Q: What does r²SCAN+rVV10 give for zinc-blende AlAs (F-43m) (remark: without LO-TO splitting)?
A: The highest zone-center phonon is 360 cm⁻¹.
Experiment gives it a highest zone-centre phonon of 363 cm⁻¹ (zinc blende, Raman).

Task: estimate the r2SCAN result for K2GeO2S (C2/m) (remark: without LO-TO splitting).
Answer: highest zone-center phonon 783 cm⁻¹

Q: What does r2SCAN give for LaZnPO (P4/nmm) (remark: without LO-TO splitting)?
A: The highest zone-center phonon is 456 cm⁻¹.

Q: What does r2SCAN give for ZnSi2O5 (Cccm) (remark: without LO-TO splitting)?
A: The highest zone-center phonon is 1201 cm⁻¹.